{"compound": "sphalerite (zinc sulfide)", "method": "HSE06", "atomic volume [Å^3/atom]": 20.0, "experimental value": "volume = 20.51 Å³/atom (diffraction)"}
{"compound": "Zn₂BaO₃(0 1 0)", "space_group": "No. 36", "method": "r2SCAN", "valence band maximum below the vacuum level [eV]": 4.75}
{"compound": "cubic indium germanate", "method": "Kwant, on bands from HSE06 with spin-orbit coupling", "remark": "or more", "tunnelling resistance at zero bias [log₁₀ of Ω cm²]": 5}
{"compound": "PtSiSb(0 1 0)", "space_group": "No. 61", "method": "r2SCAN", "specific surface energy [J m⁻²]": 1.30}
{"compound": "Ca5Cu2", "space_group": "C2/c", "method": "r2SCAN", "formation energy [eV per atom]": -0.04}
{"compound": "Cd₃MgTe₄", "space_group": "No. 215", "method": "r²SCAN+rVV10", "mass per unit volume [g/cm³]": 5.28, "energy above the lowest-energy combination of other phases [meV/atom]": 2, "E_coh [eV per atom]": 2.62}
{"compound": "Co₃C₂O₁₀Se₂", "space_group": "No. 12", "method": "r²SCAN+rVV10", "largest site-resolved magnetic moment [Bohr magnetons]": 2.55, "μ_0M_s [T]": 0.00, "energy gain of the FM state over the most stable alternative spin configuration [meV per magnetic atom]": -48}
{"compound": "Suzuki phase MgLi₆Br₈", "method": "r2SCAN", "bulk modulus [GPa]": 25}
{"compound": "Sc₃BiS₆", "space_group": "No. 43", "method": "r²SCAN+rVV10", "mass per unit volume [g/cm³]": 3.94, "energy above the lowest-energy combination of other phases [meV/atom]": 40, "E_coh [eV per atom]": 5.10}
{"compound": "Sn₂In₇", "space_group": "No. 162", "method": "r2SCAN", "calculated band gap [eV]": 0.00}
{"compound": "MgCo2O4", "space_group": "Fd-3m", "method": "Boltzmann equation in r²SCAN", "fractional contribution of intermode tunnelling to κph at T = 300 K from the phonon Boltzmann equation in r2SCAN [%]": 1.68, "κL anisotropy (max/min) at 300 K from the r²SCAN phonon BTE": 1.00, "smallest principal value of the lattice thermal conductivity tensor at 300 K from the Boltzmann transport equation with r²SCAN [W/(m K)]": 63.96, "mean phonon Γ/ω at 300 K (r2SCAN BTE) [%]": 0.39, "directionally averaged lattice contribution to the thermal conductivity at 300 K (DFT, r2SCAN) [W/(m K)]": 63.96}
{"compound": "Hg3In4S", "space_group": "Cmmm", "system": "(010) surface", "method": "r²SCAN+rVV10", "specific surface energy [J m⁻²]": 0.49}
{"compound": "YTaN2", "space_group": "Pnma", "method": "phonons alone in r²SCAN, at 300 K", "mean free path of conduction electrons at 300 K with the r2SCAN meta-GGA [nm]": 12.4}
{"compound": "Ta2N", "space_group": "P-3m1", "method": "the Boltzmann equation for a metal (on r²SCAN's electron-phonon coupling, with PBEsol's spin-orbit correction)", "r2SCAN electron mean free path at 300 K, including any spin-orbit correction [nm]": 5.5, "phonon contribution to the electrical resistivity at 300 K [micro-ohm cm]": 19.30, "r2SCAN resistivity of a square wire of width 8 nm at 300 K, including any spin-orbit correction [micro-ohm cm]": 22.5, "Drude relaxation time at 300 K (r2SCAN, with any spin-orbit correction) [fs]": 6.7, "resistivity anisotropy ρ_max/ρ_min (r2SCAN, with any spin-orbit correction)": 1.82, "lowest principal value of ρe-ph at 300 K from r2SCAN with any correction for spin-orbit interaction [micro-ohm cm]": 13.52, "experimental value": "Ta2N (phase not stated): resistivity = 263 μΩ cm (293 K)"}
{"compound": "ZnSnSbP", "space_group": "Cc", "method": "strained cells' stresses (r²SCAN+rVV10)", "longitudinal elastic constant cl (input to AMSET) [GPa]": 107}
{"compound": "indium arsenide (InAs)", "space_group": "No. 58", "method": "r²SCAN+rVV10", "atomic volume [Å^3/atom]": 28.1, "experimental value": "InAs (F-43m): volume = 27.79 Å³/atom (diffraction)"}
{"compound": "monocalcium aluminate (CaAl₂O₄)", "space_group": "No. 4", "method": "r²SCAN, of the electrons alone, at long wavelengths", "optical anisotropy Δn": 0.014, "refr. index": 1.669, "experimental value": "CaAl2O4 (P21/c): size of the birefringence = 0.02 (single crystal, at 589 nm), refractive index = 1.643 (at 589 nm, single value)"}
{"compound": "Y3GeN2", "space_group": "P63/mmc", "system": "(10-10) surface", "method": "r2SCAN", "vacuum work function [eV]": 2.53}
{"compound": "ZnMgGe₂As₄", "space_group": "No. 82", "method": "DD-r²SCANH with spin-orbit coupling", "calculated band gap [eV]": 1.15}
{"compound": "In₃Hg₄", "space_group": "No. 2", "method": "r2SCAN", "atomic volume [Å^3/atom]": 26.4}
{"compound": "tetragonal barium peroxide", "space_group": "No. 139", "method": "HSE06", "calculated band gap [eV]": 3.84}
{"compound": "TiHf₃Pb₄O₁₂", "space_group": "No. 6", "method": "r2SCAN", "r2SCAN-calculated ε_inf": 5.57}
{"compound": "Pd₂Y₃", "space_group": "No. 127", "method": "r²SCAN+rVV10", "formation energy [eV per atom]": -0.71}
{"compound": "ScAuS₂", "space_group": "No. 166", "method": "HSE06", "calculated band gap [eV]": 2.07}